Simulation summary

- In3P2As (P3m1), -1% isotropic strain within the (0001) plane: GFN1-xTB (tight binding) volume 26.7 Å³/atom
- 2H-silicon, +1% isotropic strain within the (10-10) plane: HSE06@PBE calculated band gap 0.88 eV; vs measured: unstrained Si (4-layer polytype, P63/mmc): band gap 1.2 eV (optical transmission)
- Sn2FeMn5 (Amm2): GGA-PBEsol net moment 1.22 μB/atom
- WSSe, sheet: GGA-PBE calculated smallest direct gap 1.622 eV
- BiSb (P2/c): AM05 volume 33.5 Å³/atom
- HS (P41212): rev-vdW-DF2 calculated smallest direct gap 3.368 eV
- tetragonal LaOF (P4/nmm): PBE+D3 calculated smallest direct gap 4.607 eV
- AlIrRuTi (P4mm): GGA-PBE bulk modulus 218 GPa
- Al3GaIn2N6 (P31m), ordering with P31m symmetry, 67% of pairs unlike: PBEsol+D3(BJ) calculated band gap 1.40 eV
- HgSbS2 (P3m1), in the unit cell of HgSbSe2: r²SCAN (remark: doubtful) density of states within about 0.2 eV of the Fermi level 0.725 states/eV per atom, mean Fermi velocity 1.987 10⁵ m/s
- MoHfS4 (P-6m2): vdW-DF-C09 calculated band gap 0.00 eV
- Pd2GeBi (Cm): GGA-PBEsol density of states within about 0.2 eV of the Fermi level 0.354 states/eV per atom
- CdMgSSe (P3m1): GGA-PBEsol calculated band gap 1.24 eV
- barium titanium sulfide (BaTiS3) (R3m): GGA-PBEsol (remark: without LO-TO splitting) top optical phonon 346 cm-1; vs measured: BaTiS3 (hexagonal room-temperature phase, P63cm): highest zone-centre phonon 385 cm⁻¹ (300 K, polarized Raman)
- ZnSiN2 (R3m): PBE+D3(BJ) (remark: without LO-TO splitting) top optical phonon 1007 cm-1
- Ga5In3Te3Se5 (P3m1), +3% isotropic strain within the (0001) plane: PET-OMat-S+D3(BJ) (machine-learned potential) energy relative to the unstrained cell 12.46 meV/atom, mean in-plane stress, positive in tension 2.237 GPa